## Pb (Fm-3m)
GGA-PBE results
volume: 32.0 Å³/atom
experiment: volume 30.33 Å³/atom (diffraction)

## ThO2 (Fm-3m)
vdW-DF3-opt2 results
volume: 14.6 Å³/atom
experiment: volume 14.57 Å³/atom (diffraction)

## rock-salt RbCl
r2SCAN0 results
remark: without LO-TO splitting
highest zone-center phonon: 118 cm-1
experiment: RbCl (Fm-3m): highest zone-centre phonon 118 cm⁻¹ (film, far-infrared transmission)

## MnSiO3 (P21/c)
vdW-DF2 results
bulk modulus: 68 GPa
experiment: bulk modulus 102 GPa (clinopyroxene P21/c)

## cubic Ag₃PO₄
MS2 results
lattice constant a: 6.007 Å
experiment: a = 6.01 Å (H2_1, diffraction)

## α-Li₃N, geometry optimized with r2SCAN
r2SCAN0 results
calculated least direct gap: 3.16 eV

## cubic CsCaCl₃
B3LYP results
calculated band gap: 6.89 eV

## triclinic Tl₄Nb₂S₁₁ (P1̄, #2)
OFR2 results
lattice constant a: 7.800 Å
lattice constant b: 8.861 Å
lattice constant c: 13.173 Å
cell angle α: 72.54 degrees
cell angle β: 89.06 degrees
cell angle γ: 85.66 degrees

## monoclinic ZnAs₂, geometry optimized with r2SCAN
LC-ωPBE results
calculated least direct gap: 5.12 eV
experiment: band gap 0.92 eV

## tetragonal MnSn₂ (I4/mcm, #140)
vdW-DF-cx results
spin moment of Mn: 2.29 μB
experiment: ordered moment 2.33 μB (for Mn)

## orthorhombic RbCu₂VS₄ (Ama2, #40)
PBE0 results
formation energy: -0.97 eV/atom

## GdIr2 (Fd-3m)
HSEsol results
spin moment of Gd: 7.13 μB